With PET-OMat-S (machine-learned potential), we obtain for Al1 B3 N4 (P6<sub>3</sub>mc, No. 186) a lattice thermal conductivity at 300 K, averaged over x, y and z of 48.67 W m⁻¹ K⁻¹, a 300 K lattice thermal conductivity (LTC) transverse to the c axis of 40.58 W m⁻¹ K⁻¹, a lattice thermal conductivity κ<sub>L</sub> along c at 300 K of 64.84 W m⁻¹ K⁻¹ and a mean κ<sub>lat</sub> of the monoisotopic crystal at T = 300 K of 49.98 W m⁻¹ K⁻¹.

With DFT (PBEsol), we obtain for rock-salt CaSe (Fm-3m) (at 6 GPa) a lattice thermal conductivity at 300 K, averaged over x, y and z of 26.66 W m⁻¹ K⁻¹ and a mean κ<sub>lat</sub> of the monoisotopic crystal at T = 300 K of 29.35 W m⁻¹ K⁻¹.

With PET-MAD-S 1.6 (machine-learned potential), we obtain for magnesite (MgCO<sub>3</sub>) (R-3c, No. 167) a lattice thermal conductivity at 300 K, averaged over x, y and z of 16.40 W m⁻¹ K⁻¹, a 300 K lattice thermal conductivity (LTC) transverse to the c axis of 16.10 W m⁻¹ K⁻¹, a lattice thermal conductivity κ<sub>L</sub> along c at 300 K of 17.00 W m⁻¹ K⁻¹ and a mean κ<sub>lat</sub> of the monoisotopic crystal at T = 300 K of 16.81 W m⁻¹ K⁻¹. In the lab, it shows a thermal conductivity of 5.83 W/(m K) (magnesite) and a thermal conductivity of 5.83 W/(m K) (magnesite, polycrystal, 298 K).

Calculations on rock-salt CaS (Fm-3m) with DFT (PBEsol) yield a lattice thermal conductivity at 300 K, averaged over x, y and z of 27.49 W m⁻¹ K⁻¹ and a mean κ<sub>lat</sub> of the monoisotopic crystal at T = 300 K of 29.55 W m⁻¹ K⁻¹.

With PET-OMAD-S+D3(BJ) (machine-learned potential), we obtain for Nowotny–Juza LiZnN (biaxial ε<sub>∥</sub> = -1.5%, (111) plane) a lattice thermal conductivity at 300 K, averaged over x, y and z of 19.96 W m⁻¹ K⁻¹, a 300 K lattice thermal conductivity (LTC) transverse to the c axis of 20.79 W m⁻¹ K⁻¹, a lattice thermal conductivity κ<sub>L</sub> along c at 300 K of 18.31 W m⁻¹ K⁻¹ and a mean κ<sub>lat</sub> of the monoisotopic crystal at T = 300 K of 24.26 W m⁻¹ K⁻¹.

Calculations on low quartz (SiO<sub>2</sub>) with PET-OMat-S (machine-learned potential) yield a lattice thermal conductivity at 300 K, averaged over x, y and z of 5.569 W m⁻¹ K⁻¹, a 300 K lattice thermal conductivity (LTC) transverse to the c axis of 4.357 W m⁻¹ K⁻¹, a lattice thermal conductivity κ<sub>L</sub> along c at 300 K of 7.991 W m⁻¹ K⁻¹ and a mean κ<sub>lat</sub> of the monoisotopic crystal at T = 300 K of 5.581 W m⁻¹ K⁻¹. As measured, SiO2 (P3121) has a thermal conductivity of 8.8 W/(m K) (quartz, 283 K, soil constituent), a thermal conductivity of 6 W/(m K) (low quartz, single crystal, in the basal plane, 298 K) and a thermal conductivity of 11.1 W/(m K) (quartz, single crystal, along c, 311 K, natural mineral).

With PET-OMAD-S (machine-learned potential), we obtain for LiZnP (F-43m) (-2.25% uniaxial strain along [111]) a lattice thermal conductivity at 300 K, averaged over x, y and z of 9.454 W m⁻¹ K⁻¹, a 300 K lattice thermal conductivity (LTC) transverse to the c axis of 9.285 W m⁻¹ K⁻¹, a lattice thermal conductivity κ<sub>L</sub> along c at 300 K of 9.793 W m⁻¹ K⁻¹ and a mean κ<sub>lat</sub> of the monoisotopic crystal at T = 300 K of 9.658 W m⁻¹ K⁻¹.

With PET-OMAD-S+D3(BJ) (machine-learned potential), we obtain for O1 Zn1 (-2% uniaxial strain parallel to [0001]) a lattice thermal conductivity at 300 K, averaged over x, y and z of 39.86 W m⁻¹ K⁻¹, a 300 K lattice thermal conductivity (LTC) transverse to the c axis of 37.76 W m⁻¹ K⁻¹, a lattice thermal conductivity κ<sub>L</sub> along c at 300 K of 44.07 W m⁻¹ K⁻¹ and a mean κ<sub>lat</sub> of the monoisotopic crystal at T = 300 K of 44.24 W m⁻¹ K⁻¹. In experiments on unstrained O1 Zn1 (P63mc), the thermal conductivity is 54 W/(m K) (single crystal, along c, 300 K). In experiments on unstrained O1 Zn1 (wurtzite, P63mc), the thermal conductivity is 0.54 W/(cm K) (approximate value) and the thermal conductivity is 60 W/(m K) (in the basal plane).

With PET-OMAD-S (machine-learned potential), we obtain for otavite (CdCO<sub>3</sub>) (R-3c, No. 167) (+1.5% uniaxial strain parallel to [0001]) a lattice thermal conductivity at 300 K, averaged over x, y and z of 3.623 W m⁻¹ K⁻¹, a 300 K lattice thermal conductivity (LTC) transverse to the c axis of 3.679 W m⁻¹ K⁻¹, a lattice thermal conductivity κ<sub>L</sub> along c at 300 K of 3.509 W m⁻¹ K⁻¹ and a mean κ<sub>lat</sub> of the monoisotopic crystal at T = 300 K of 3.659 W m⁻¹ K⁻¹.

With DFT (PBEsol), we obtain for zinc-blende SiGe (biaxial ε<sub>∥</sub> = -1.6%, (001) plane) (remark: doubtful) a lattice thermal conductivity at 300 K, averaged over x, y and z of 103.3 W m⁻¹ K⁻¹, a 300 K lattice thermal conductivity (LTC) transverse to the c axis of 100.2 W m⁻¹ K⁻¹, a lattice thermal conductivity κ<sub>L</sub> along c at 300 K of 109.6 W m⁻¹ K⁻¹ and a mean κ<sub>lat</sub> of the monoisotopic crystal at T = 300 K of 137.4 W m⁻¹ K⁻¹.

With DFT (PBEsol), we obtain for tetragonal SiS<sub>2</sub> (remark: doubtful) a lattice thermal conductivity at 300 K, averaged over x, y and z of 10.44 W m⁻¹ K⁻¹, a 300 K lattice thermal conductivity (LTC) transverse to the c axis of 9.489 W m⁻¹ K⁻¹, a lattice thermal conductivity κ<sub>L</sub> along c at 300 K of 12.34 W m⁻¹ K⁻¹ and a mean κ<sub>lat</sub> of the monoisotopic crystal at T = 300 K of 10.60 W m⁻¹ K⁻¹.

Calculations on Ge1 Pt2 Si1 Ti2 (P-4m2, No. 115) (shear strain of +6.75% between the [001] and [110] directions) with PET-OMAD-S (machine-learned potential) yield a lattice thermal conductivity at 300 K, averaged over x, y and z of 20.30 W m⁻¹ K⁻¹, a 300 K lattice thermal conductivity (LTC) transverse to the c axis of 20.67 W m⁻¹ K⁻¹, a lattice thermal conductivity κ<sub>L</sub> along c at 300 K of 19.58 W m⁻¹ K⁻¹ and a mean κ<sub>lat</sub> of the monoisotopic crystal at T = 300 K of 20.76 W m⁻¹ K⁻¹.

With PET-OMAD-S (machine-learned potential), we obtain for antifluorite Na<sub>2</sub>Se (Fm-3m, No. 225) (-3% uniaxial strain parallel to [001]) a lattice thermal conductivity at 300 K, averaged over x, y and z of 3.805 W m⁻¹ K⁻¹, a 300 K lattice thermal conductivity (LTC) transverse to the c axis of 3.833 W m⁻¹ K⁻¹, a lattice thermal conductivity κ<sub>L</sub> along c at 300 K of 3.749 W m⁻¹ K⁻¹ and a mean κ<sub>lat</sub> of the monoisotopic crystal at T = 300 K of 3.841 W m⁻¹ K⁻¹.

With PET-OMat-S+D3(BJ) (machine-learned potential), we obtain for wurtzite MgSe (P6<sub>3</sub>mc, No. 186) (biaxial ε<sub>∥</sub> = -1%, (0001) plane) a lattice thermal conductivity at 300 K, averaged over x, y and z of 15.09 W m⁻¹ K⁻¹, a 300 K lattice thermal conductivity (LTC) transverse to the c axis of 14.11 W m⁻¹ K⁻¹, a lattice thermal conductivity κ<sub>L</sub> along c at 300 K of 17.07 W m⁻¹ K⁻¹ and a mean κ<sub>lat</sub> of the monoisotopic crystal at T = 300 K of 16.03 W m⁻¹ K⁻¹.

With PET-MAD-S 1.6+D3(BJ) (machine-learned potential), we obtain for wurtzite SiC (wurtzite starting geometry) a lattice thermal conductivity at 300 K, averaged over x, y and z of 498.1 W m⁻¹ K⁻¹, a 300 K lattice thermal conductivity (LTC) transverse to the c axis of 531.5 W m⁻¹ K⁻¹, a lattice thermal conductivity κ<sub>L</sub> along c at 300 K of 431.3 W m⁻¹ K⁻¹ and a mean κ<sub>lat</sub> of the monoisotopic crystal at T = 300 K of 549.4 W m⁻¹ K⁻¹. As measured, SiC (4H, P63mc) has a thermal conductivity of 345 W/(m K) (single crystal, along c, 300 K, semi-insulating). As measured, SiC (hexagonal α, P63mc) has a thermal conductivity of 490 W/(m K) (single crystal, in the basal plane, 298 K). As measured, SiC (α, P63mc) has a thermal conductivity of 490 W/(m K) (300 K).

With DFT (PBEsol), we obtain for Li6BiSb (Pmmn) (2 + 2 superlattice) a lattice thermal conductivity at 300 K, averaged over x, y and z of 1.651 W m⁻¹ K⁻¹ and a mean κ<sub>lat</sub> of the monoisotopic crystal at T = 300 K of 1.659 W m⁻¹ K⁻¹.

Calculations on zinc-blende AlP (F-43m) (at 3 GPa) with DFT (PBEsol) yield a lattice thermal conductivity at 300 K, averaged over x, y and z of 89.84 W m⁻¹ K⁻¹ and a mean κ<sub>lat</sub> of the monoisotopic crystal at T = 300 K of 89.84 W m⁻¹ K⁻¹. As measured, AlP (zincblende, F-43m) at ambient pressure has a thermal conductivity of 90 W/(m K) (298 K).

With PET-OMat-S (machine-learned potential), we obtain for Al3P2N (Cmc21) a lattice thermal conductivity at 300 K, averaged over x, y and z of 50.55 W m⁻¹ K⁻¹ and a mean κ<sub>lat</sub> of the monoisotopic crystal at T = 300 K of 50.55 W m⁻¹ K⁻¹.

Calculations on GaAlN2 (R3m) with PET-MAD-S 1.6 (machine-learned potential) yield a lattice thermal conductivity at 300 K, averaged over x, y and z of 150.3 W m⁻¹ K⁻¹, a 300 K lattice thermal conductivity (LTC) transverse to the c axis of 166.7 W m⁻¹ K⁻¹, a lattice thermal conductivity κ<sub>L</sub> along c at 300 K of 117.7 W m⁻¹ K⁻¹ and a mean κ<sub>lat</sub> of the monoisotopic crystal at T = 300 K of 162.8 W m⁻¹ K⁻¹.

With PET-OMAD-S+D3(BJ) (machine-learned potential), we obtain for marcasite FeS2 (Pnnm) (+1.5% uniaxial strain along [001]) a lattice thermal conductivity at 300 K, averaged over x, y and z of 69.32 W m⁻¹ K⁻¹ and a mean κ<sub>lat</sub> of the monoisotopic crystal at T = 300 K of 74.13 W m⁻¹ K⁻¹. As measured, unstrained FeS2 (Pa-3) has a thermal conductivity of 47.8 W/(m K) (single crystal, 295 K).

Calculations on Al1 As1 (biaxial ε<sub>∥</sub> = +1%, (111) plane) with PET-MAD-S 1.6+D3(BJ) (machine-learned potential) yield a lattice thermal conductivity at 300 K, averaged over x, y and z of 88.09 W m⁻¹ K⁻¹, a 300 K lattice thermal conductivity (LTC) transverse to the c axis of 88.20 W m⁻¹ K⁻¹, a lattice thermal conductivity κ<sub>L</sub> along c at 300 K of 87.87 W m⁻¹ K⁻¹ and a mean κ<sub>lat</sub> of the monoisotopic crystal at T = 300 K of 88.09 W m⁻¹ K⁻¹. Experiment gives unstrained Al1 As1 (F-43m) a thermal conductivity of 91 W/(m K) (300 K, handbook value). Experiment gives unstrained Al1 As1 (zincblende, F-43m) a thermal conductivity of 0.8 W/(cm K).

Calculations on zinc-blende CdS (F-43m, No. 216) with PET-MAD-S 1.6 (machine-learned potential) yield a lattice thermal conductivity at 300 K, averaged over x, y and z of 15.25 W m⁻¹ K⁻¹ and a mean κ<sub>lat</sub> of the monoisotopic crystal at T = 300 K of 16.08 W m⁻¹ K⁻¹. Experiment gives CdS (P63mc) a thermal conductivity of 0.16 W/(cm K), or 16 W/(m K) (283 K).

With PET-OMat-S+D3(BJ) (machine-learned potential), we obtain for Al4 As1 P3 (P-43m, No. 215) (remark: doubtful) a lattice thermal conductivity at 300 K, averaged over x, y and z of 49.07 W m⁻¹ K⁻¹ and a mean κ<sub>lat</sub> of the monoisotopic crystal at T = 300 K of 49.07 W m⁻¹ K⁻¹.

Calculations on Al1 In2 P3 (I-4m2, No. 119) with PET-OMat-S (machine-learned potential) yield a lattice thermal conductivity at 300 K, averaged over x, y and z of 29.61 W m⁻¹ K⁻¹, a 300 K lattice thermal conductivity (LTC) transverse to the c axis of 32.90 W m⁻¹ K⁻¹ and a mean κ<sub>lat</sub> of the monoisotopic crystal at T = 300 K of 29.68 W m⁻¹ K⁻¹.